Calculated properties

Compound & Symmetry & Case & Theory & Remark & Result & expt. \\
\hline
cubic TiNiZnIn & No. 216 & - & optB88-vdW & - & formation energy -0.19 eV/atom & - \\
rhombohedral RbScSe2 & No. 166 & - & MS2 & doubtful: it includes the strain energy of another functional's geometry & formation energy -1.73 eV/atom & - \\
orthorhombic BaMgSe2 & No. 63 & lattice parameters set to BaMgS2 values & DFT (LDA) & - & computed lowest direct band-gap energy E_dir 1.549 eV & - \\
TiPtPd2 & Cmcm & on the lattice of TiPtNi2 & DFT-r2SCAN & - & D(E) averaged from about 0.2 eV below to about 0.2 eV above E_F 0.300 states/eV per atom & - \\
triclinic Sc3AuO6 & No. 2 & - & MACE-MPA-0 (machine-learned potential) & - & formation energy -2.78 eV/atom & - \\
orthorhombic CoIrGe2 & No. 31 & ε_[010] = -2%, uniaxial & DFT (LDA) & - & D(E) averaged from about 0.2 eV below to about 0.2 eV above E_F 0.740 states/eV per atom & - \\
tetragonal NiAg3 & No. 139 & - & HISS & - & D(E) averaged from about 0.2 eV below to about 0.2 eV above E_F 0.267 states/eV per atom; Fermi velocity averaged over the Fermi surface 10.85 10⁵ m/s & - \\
monoclinic RuAsSe & No. 14 & - & CAM-B3LYP & - & computed lowest direct band-gap energy E_dir 4.251 eV & - \\
hexagonal RbY2TlSe4 & No. 187 & - & vdW-DF-C09 & - & computed energy band gap 1.71 eV & - \\
cubic Pt3AuAl8 & No. 221 & - & EAM (force field) & - & highest zone-center phonon frequency of the computed cell 276.9 1/cm; mixing enthalpy with respect to Fm-3m AuAl2 and Fm-3m PtAl2 44.45 meV per atom & - \\
trigonal Zr2S2SeTe & No. 156 & - & DFT-r2SCAN & - & D(E) averaged from about 0.2 eV below to about 0.2 eV above E_F 0.226 states/eV per atom & - \\
tetragonal InPS4 & No. 82 & - & DFT-PBEsol & - & V/N 23.8 Å³/atom & volume = 23.87 Å³/atom (diffraction) \\